{"compound": "Ge3 Si4 Sn1", "space_group": "Cm, monoclinic", "method": "r2SCAN meta-GGA", "average volume per atom [Å³ per atom]": 22.6}
{"compound": "Cs1 I1 O6 Ti1", "space_group": "P312, trigonal", "system": "neutral cesium self-interstitial, periodic cell with 27 atoms", "method": "HSE06 hybrid DFT", "theoretical widest DOS gap near the Fermi level EF [eV]": 3.191, "theoretical E_gap (HOMO-LUMO) [eV]": 0.000}
{"compound": "Al2 Sc1 Si1", "space_group": "I-4m2, tetragonal", "system": "lead on the silicon site, dopant: Pb, 11.1%", "method": "r2SCAN meta-GGA", "density of states within about 0.4 eV of the Fermi energy [states/eV per atom]": 0.343}
{"compound": "Ag3 Al8 Ir2 Ni2 Pt1", "space_group": "Amm2, orthorhombic", "method": "vdW-DF2", "remark": "doubtful: it includes the strain energy of another functional's geometry", "ΔH_mix relative to IrPt2NiAl4 (I4mm) and IrAg2NiAl4 (I4mm) [meV atom⁻¹]": -12.86}
{"compound": "Mn1 Ta2 W1", "space_group": "P4/mmm, tetragonal", "system": "(110) face, 11.0 Å slab", "method": "MACE-MPA-0 (machine-learned potential)", "surface energy σ [J/m2]": 2.72}
{"compound": "Ag1 Se5 Sn4", "space_group": "I4/m, tetragonal", "method": "r2SCAN-L", "remark": "doubtful: it includes the strain energy of another functional's geometry", "formation energy from the elements [eV atom⁻¹]": -0.36}
{"compound": "Ta10W", "space_group": "C2/m", "method": "DFT (PBEsol)", "lowest Γ-point phonon frequency excluding acoustic modes (imaginary reported as negative) [cm⁻¹]": 92.94}
{"compound": "Al1 Ca1 Pt1", "space_group": "Pnma, orthorhombic", "system": "(100) face, 7.1 Å slab", "method": "r2SCAN meta-GGA", "average nearest-neighbor distance [angstrom]": 2.630, "film thickness (nucleus to nucleus) [angstrom]": 6.056, "shortest interatomic contact [angstrom]": 2.413}
{"compound": "I4 K2 Te1", "space_group": "I4/mmm, tetragonal", "method": "HSE06 hybrid DFT", "theoretical electronic band gap [eV]": 2.36}
{"compound": "Br3 Nb1 Te1", "space_group": "P2/c, monoclinic", "system": "arsenic on the tellurium site, 1 of 8 replaced", "method": "r2SCAN meta-GGA", "total spin magnetic moment of the cell [Bohr magnetons]": 1, "highest spin moment of any atom [Bohr magnetons]": 0.361}
{"compound": "B4 Ru1 W1", "space_group": "P-6m2, hexagonal", "system": "vanadium on the tungsten site, 1 of 4 replaced", "method": "r2SCAN meta-GGA", "density of states within about 0.4 eV of the Fermi energy [states/eV per atom]": 0.323}
{"compound": "Ga3Al3P4As2", "space_group": "P3m1", "system": "neutral Ga vacancy (site 1 of 3), 48-atom cell", "method": "TASK", "remark": "doubtful: the moment doesn't fit the electron count, so bands are partly filled on this k-mesh", "theoretical widest DOS gap near the Fermi level EF [eV]": 1.745, "theoretical E_gap (HOMO-LUMO) [eV]": 0.000}
{"compound": "alpha-Fe2O3", "space_group": "R-3c, rhombohedral", "system": "(11-20) face, 9.4 Å slab", "method": "DFT (PBEsol)", "density of states within about 0.2 eV of the Fermi energy [states/eV per atom]": 0.696, "spin polarisation near the Fermi level [%]": -72.64, "highest spin moment of any atom [Bohr magnetons]": 2.343}
{"compound": "Hf1 N1 Sc1", "space_group": "P3m1, trigonal", "system": "(11-20) face, 8.0 Å slab", "method": "rMS-RPBEl", "vacuum work function [eV]": 3.05}
{"compound": "Fr5Br2I3", "space_group": "C2/m", "method": "HSE06 hybrid DFT", "length of lattice vector a [angstrom]": 18.21, "b-axis lattice constant [angstrom]": 5.497, "lattice parameter c [angstrom]": 13.49, "mass density [g/cc]": 4.680, "average nearest-neighbor distance [angstrom]": 3.834, "interaxial angle β in the conventional cell [°]": 119.6}
{"compound": "Ba1 In2 Ir4 Sn4", "space_group": "I-42m, tetragonal", "method": "optPBE-vdW", "theoretical lowest direct bandgap [eV]": 0.293}
{"compound": "Fe3 Ga3 Hf1 Ir2 Rh1 Ti2", "space_group": "Cm, monoclinic", "method": "r2SCAN meta-GGA", "formation energy from the elements [eV atom⁻¹]": -0.57}
{"compound": "stannite Cu2HgSiTe4", "space_group": "I-42m, tetragonal", "method": "HSE06 hybrid DFT", "theoretical electronic band gap [eV]": 0.82}
{"compound": "In2Ga2AlN5", "space_group": "C2", "system": "(100) surface, 14.8 Å film", "method": "r2SCAN meta-GGA", "remark": "doubtful: the gap is so narrow that the bands may be crossed or inverted", "theoretical lowest direct bandgap [eV]": 0.195}
{"compound": "Ag1 La1 Mg1 Si2", "space_group": "I-4m2, tetragonal", "system": "neutral silver vacancy, pure-element reservoirs, 25-atom supercell", "method": "DFT (PBEsol)", "E_f [eV]": 1.39}
{"compound": "trigonal Se", "space_group": "P3_121, trigonal", "system": "aluminum on a lattice site, dopant: Al, 5.56%", "method": "HSE06+D3(BJ)", "theoretical widest DOS gap near the Fermi level EF [eV]": 0.613, "theoretical E_gap (HOMO-LUMO) [eV]": 0.000, "lab value": "undoped Se (P3121): band gap 1.85 eV"}
{"compound": "Hf3 P4 Ti1", "space_group": "P3m1, trigonal", "system": "(11-20) face, 5.4 Å slab", "method": "SevenNet-0 (machine-learned potential)", "surface energy σ [J/m2]": 1.51}
{"compound": "Al1 Ga2 Li3 S6", "space_group": "Cm, monoclinic", "method": "DFT (PBEsol)", "remark": "doubtful", "conduction-band effective mass [m_0]": 0.38}
{"compound": "Sc3PdAg3O8", "space_group": "C2/m", "system": "neutral Sc-on-Ag antisite (site 2 of 2), 30-atom cell, from the pure elements", "method": "r2SCAN+D3(BJ)", "E_f [eV]": -5.91}
{"compound": "Bi2 S1 Sb2 Te5", "space_group": "Cm, monoclinic", "system": "freestanding sheet, layer count 1", "method": "DFT-LDA", "energy of cleavage [J/m2]": 0.27}
{"compound": "Al4 Ga2 La1 Pd1", "space_group": "P4/mmm, tetragonal", "system": "copper on the palladium site, 1 of 4 replaced", "method": "DFT (PBEsol)", "density of states within about 0.4 eV of the Fermi energy [states/eV per atom]": 0.237}
{"compound": "As1 Na1 O7 P1 Sc1", "space_group": "P1, triclinic", "method": "DFT (PBEsol)", "remark": "doubtful", "harmonic mean of the directional hole effective masses [m_0]": 3.059}
{"compound": "B4 Ca2 Ni1 Rh4", "space_group": "Fmmm, orthorhombic", "system": "zirconium on the calcium site, 1 of 8 replaced", "method": "r2SCAN+SOC", "remark": "doubtful: it includes the strain energy of another functional's geometry", "substitution energy [eV]": 0.56}
{"compound": "Cd1 Mg1 O4 Zn2", "space_group": "P-42m, tetragonal", "system": "bismuth on the magnesium site, 1 of 4 replaced", "method": "PBEsol+D3", "theoretical widest DOS gap near the Fermi level EF [eV]": 1.409, "theoretical E_gap (HOMO-LUMO) [eV]": 0.000}
{"compound": "Al2PAs", "space_group": "R-3m", "system": "(11-20) surface, 5.4 Å film", "method": "r2SCAN meta-GGA", "vacuum work function [eV]": 4.64}
{"compound": "As1 Na1 S2", "space_group": "C2/c, monoclinic", "system": "(001) face, 5.5 Å slab", "method": "rSCAN", "remark": "doubtful: it includes the strain energy of another functional's geometry", "surface energy σ [J/m2]": 0.13}
{"compound": "O9 Sc1 Sr3 Ti2", "space_group": "P-3m1, trigonal", "method": "EV93", "density of states within about 0.4 eV of the Fermi energy [states/eV per atom]": 0.455}